Computed values

Formula	Space group	System	Functional	Remark	Result	experimental value
ordered Ge0.5Si0.5N	P3m1, trigonal	-	DFT-HSE06	-	calculated Eg 2.13 eV	-
BiIn	P63mc, hexagonal	-	DFT-PBE	doubtful	N(E) within ~0.2 eV of EF 0.058 states/eV per atom	-
BiNaP2Se6	P21, monoclinic	-0.5% equibiaxial strain in (001)	DFT-PBE	-	atomic volume 26.7 Å3/atom	-
wurtzite GaAs	P63mc	-	DFT-PBE	without LO-TO splitting	highest-frequency Γ mode without LO–TO splitting 258 cm^-1	GaAs (P63mc): highest zone-centre phonon 267 cm⁻¹ (nanostructure, Raman scattering at room temperature)
ordered Cd0.5Hg0.5Br2	-	2D sheet	DFT-HSE06	-	ionization potential 7.90 eV	-
Ge2N4Sn	Pm, monoclinic	-	DFT-r2SCAN	doubtful	hole conductivity effective mass (directional harmonic mean) 3.327 m₀	-
ordered In0.75Ga0.25S	P3m1, trigonal	lattice fixed to that of In3GaSe4	DFT (LDA)	-	calculated Eg 0.25 eV	-
MgZnO2	C2/c	-	DFT-PBEsol	-	atomic volume 9.5 Å3/atom	-
CoRu	Cm, monoclinic	uniaxial strain ∥ [001]: -3%	PET-OMat-S (machine-learned potential)	-	energy relative to the unstrained structure 12.12 meV atom⁻¹; tension-positive uniaxial stress -11.21 GPa	-
AlC3V4 MAX phase	P63/mmc, hexagonal	(0001)-plane biaxial strain: +4.5%, cell clamped out of plane	DFT-PBE	-	N(E) within ~0.4 eV of EF 0.575 states/eV per atom; energy relative to the unstrained structure 64.34 meV atom⁻¹; avg. in-plane stress (+ = tension) 20.26 GPa	-
In5Sn	R32, rhombohedral	(0001)-plane biaxial strain: +2%, cell clamped out of plane	DFT (LDA)	doubtful: the k-mesh, or the interpolation on it, may be too coarse	N(E) within ~0.2 eV of EF 0.496 states/eV per atom	-
ordered Hf0.5Zr0.25Ti0.25O2	Cmm2, orthorhombic	uniaxial strain ∥ [100]: -2%	DFT-HSE06	-	calculated minimum direct band gap 4.182 eV	-
Y6ScInN8	C2/m	-	RPBE	doubtful: it includes the strain energy of another functional's geometry	E_f -1.29 eV/atom	-
RuNiGe	P63/mmc	-	DFT-PBE	-	N(E) within ~0.2 eV of EF 0.890 states/eV per atom	-
GaInO6Zn3	R3m, rhombohedral	under uniaxial strain of +3% in the [0001] direction, other dimensions fixed	DFT (LDA)	-	electron band mass 0.14 m₀	unstrained GaInO6Zn3 (R-3m): electron mass 0.2 m_e (Seebeck coefficient against carrier density)
AsBa2BiZn	Ima2, orthorhombic	uniaxial strain ∥ [100]: +2.4%	HSE06@PBE	-	calculated Eg 0.79 eV	-